Calculated properties

We ran PBE+D3(BJ) on MoSeTe in #160 (biaxial ε_∥ = -2.4%, (0001) plane) (remark: without LO-TO splitting) and found that its highest optical phonon frequency at Γ is 325 cm-1. When NbSe4V in #65 is calculated with MACE-MPA-0 (machine-learned potential) (remark: not the ground state; without LO-TO splitting), the highest optical phonon frequency at Γ is 217 cm-1. We ran PET-OMAD-S (machine-learned potential) on CuRu in #166 (remark: without LO-TO splitting) and found that its highest optical phonon frequency at Γ is 258 cm-1. We ran PBEsol on Al2InSb3 in #156 (uniaxial [1-100] strain of +1.5%) (remark: without LO-TO splitting) and found that its highest optical phonon frequency at Γ is 312 cm-1. When TiTaGe2 in Pmm2 is calculated with PBEsol (remark: without LO-TO splitting), the highest optical phonon frequency at Γ is 320 cm-1. When CGe4Si4Ta in #44 is calculated with MACE-MPA-0 (machine-learned potential) (remark: without LO-TO splitting), the highest optical phonon frequency at Γ is 473 cm-1. We ran RPBE on As3Ga2In in #119 (biaxial ε_∥ = +0.8%, (001) plane) (remark: without LO-TO splitting) and found that its highest optical phonon frequency at Γ is 236 cm-1. We ran PBEsol on KNbO6SrZr in #216 (remark: without LO-TO splitting) and found that its highest optical phonon frequency at Γ is 871 cm-1. When Mg3O4Zn in #221 (biaxial ε_∥ = -1%, (001) plane) is calculated with PET-OMat-S (machine-learned potential) (remark: without LO-TO splitting), the highest optical phonon frequency at Γ is 524 cm-1. We ran PET-OMat-S (machine-learned potential) on CoSi4Ti3 in #6 (remark: without LO-TO splitting) and found that its highest optical phonon frequency at Γ is 456 cm-1. When a sheet of C (+2% uniaxial strain in its plane, at right angles to a shortest lattice vector) is calculated with PET-OMAD-S (machine-learned potential) (remark: without LO-TO splitting), the highest optical phonon frequency at Γ is 1542 cm-1. We ran PET-OMAD-S (machine-learned potential) on TiW in #221 (biaxial ε_∥ = +1%, (001) plane) (remark: without LO-TO splitting) and found that its highest optical phonon frequency at Γ is 263 cm-1. When O6Sr2TaZr in #123 is calculated with PET-OMat-S (machine-learned potential) (remark: without LO-TO splitting), the highest optical phonon frequency at Γ is 707 cm-1. As measured, CdO3Ti (R-3) has a highest zone-centre phonon of 694 cm⁻¹ (powder, Raman spectroscopy). When ilmenite CdO3Ti in #148 is calculated with PBE (remark: without LO-TO splitting), the highest optical phonon frequency at Γ is 658 cm-1. Experimentally, ScN (Fm-3m) has a highest zone-centre phonon of 340.7 cm⁻¹ (film, spectroscopic ellipsometry). When rock-salt ScN in Fm-3m is calculated with PET-OMat-S (machine-learned potential) (remark: without LO-TO splitting), the highest optical phonon frequency at Γ is 278 cm-1. We ran SevenNet-0 (machine-learned potential) on RuNiCu in P3m1 (remark: without LO-TO splitting) and found that its highest optical phonon frequency at Γ is 260 cm-1.